DFT results

Tm6Cu2Al (Immm) / r²SCAN+rVV10 / rigidity modulus: 30 GPa / E: 79 GPa
WTc2Si (Fm-3m), (110) surface / r2SCAN / surface energy per unit area: 2.76 J m-2
Sc2CuAl3 (R-3m) / r2SCAN / average formation energy E_f for a vacancy set: 1.74 eV
Bi4Ta2O11 (P-1) / a search for surface states (r²SCAN) / theoretical extension of empty surface states into the gap from the conduction band edge: 0.01 eV / theoretical extent of occupied surface states into the band gap: 0.00 eV / theoretical part of the energy gap E_g taken up by surface states: 0.01 eV
BiGaO3 (Pcca) / r²SCAN+rVV10 / electron effective mass m*: 0.36 m_e
orthorhombic AgTaO3 (Cmcm) / HSE06 / heat of formation: -2.09 eV per atom
Ta2Cr3Si (P6_3/mmc) / r²SCAN+rVV10 / theoretical electronic band gap: 0.00 eV
Sn11ReO24 (Pmmm) / HSEsol / mean atomic volume: 11.7 Å³/atom
Gd2Ti2O7 pyrochlore / r2SCAN / bulk modulus K: 202 GPa; vs experiment: bulk modulus 176 GPa (high-pressure X-ray diffraction)
Er4Zr3O12 (P-1), technetium-for-zirconium substitution (TcZr) / the study of a defect in HSE06 (with r²SCAN's lattice and size correction) (remark: 4f levels left out) / donor ionisation energy E_C − E_D calculated with HSE06: 3.80 eV / E_A − E_VBM of the defect (HSE06): 4.35 eV / deepest defect energy level above the VBM or below the CBM, whichever is closer (DFT-HSE06): 2.08 eV
BaLa2MgO5 (Immm) / HSE06 / theoretical smallest direct band-gap energy E_g,dir: 4.27 eV
ThHg3 (P6_3/mmc), (21-30) surface / r2SCAN / WF: 4.08 eV
Pd2AuGa (P4/mmm) / r²SCAN+rVV10 / mean atomic volume: 15.0 Å³/atom
LaNi4Pt (Cmmm), neutral nickel-site vacancy (VNi), Ni-rich / r2SCAN / energy of formation: 0.80 eV
Cu2SnSe2S (Cmc2_1) / HSE06+D3 / heat of formation: -0.35 eV per atom
orthorhombic perovskite CdSnO3, (120) surface / r2SCAN / surface energy per unit area: 1.42 J m-2